Calculated properties

## Yb3GeO [Pnma], (110) surface
r2SCAN+rVV10 results
surface energy: 1.37 J/m²

## calcium zinc oxysulfide [P63mc, #186]
r2SCAN meta-GGA results
volume: 17.3 Å³ per atom

## chromium oxide bromide [Pmmn, #59], compare: mixture
DFT (PBE) results
volume in PBE: 19.95 Å³ per atom
formation energy in PBE: -1.398 eV per atom
largest moment on an atom in PBE: 2.42 μB
experimental value: volume = 17.40 Å³/atom (diffraction)

## LaBN2 [Cmc21, #36], (110) surface plane
r2SCAN+rVV10 results
ionization potential: 5.08 eV

## 10^17 cm⁻³ Al-doped 4H-SiC from growth at 1600 °C and anion share 1
VASP (PBEsol with hybrid band edges) results
log10 of the holes per cm³: 15.26
log10 of the compensating charge per cm³: 12.36
supersaturation: -1.54 eV

## YNiBC [P4/nmm, #129], (111) surface plane, no spin
r2SCAN meta-GGA results
work function: 3.84 eV

## ThTe [Pm-3m], (211) surface
r2SCAN meta-GGA results
work function: 2.86 eV

## BaCdI4 [C2/c, #15], (100) surface plane
r2SCAN+rVV10 results
semilocal ionisation energy: 6.36 eV
semilocal electron affinity: 3.19 eV

## GaSe:P (N_P = 10^16.55 cm⁻³, T_growth = 900 °C, anion share = 1)
Our DFT code (r2SCAN) results
log10 of the holes per cm³: 16.02
log10 of the compensating charge per cm³: 14
log10 of the solubility per cm³: 18.24
supersaturation: -0.489 eV

## Mg2GeSe4 [I-4]
r2SCAN+rVV10 results
density: 4.02 g/cm³
energy above competing phases: 68 meV/atom
cohesive energy: 3.57 eV/atom

## hcp lutecium
DFT (PBE) results
volume: 29.1 Å³ per atom
experimental value: volume = 29.50 Å³/atom (diffraction)

## AcIr [Cmcm], (010) surface
r2SCAN+rVV10 results
surface energy: 0.85 J/m²

## AcInSi [Imma]
r2SCAN meta-GGA results
density: 7.40 g/cm³
cohesive energy: 4.15 eV/atom
states at Fermi level: 0.221 per eV per atom

## Ba2PdAu [Pmmn, #59]
r2SCAN meta-GGA results
density: 7.44 g/cm³
energy above competing phases: -5 meV/atom
cohesive energy: 3.59 eV/atom
states at Fermi level: 0.58 per eV per atom

## TiN: the TiN(001) surface with 2 O, 1 W and 3 H added, structure 37c3cc
Our DFT code (PBEsol) results
energy from the start: -0.10 eV

## PdPtSi3 [P63mc, #186]
r2SCAN meta-GGA results
volume: 15.9 Å³ per atom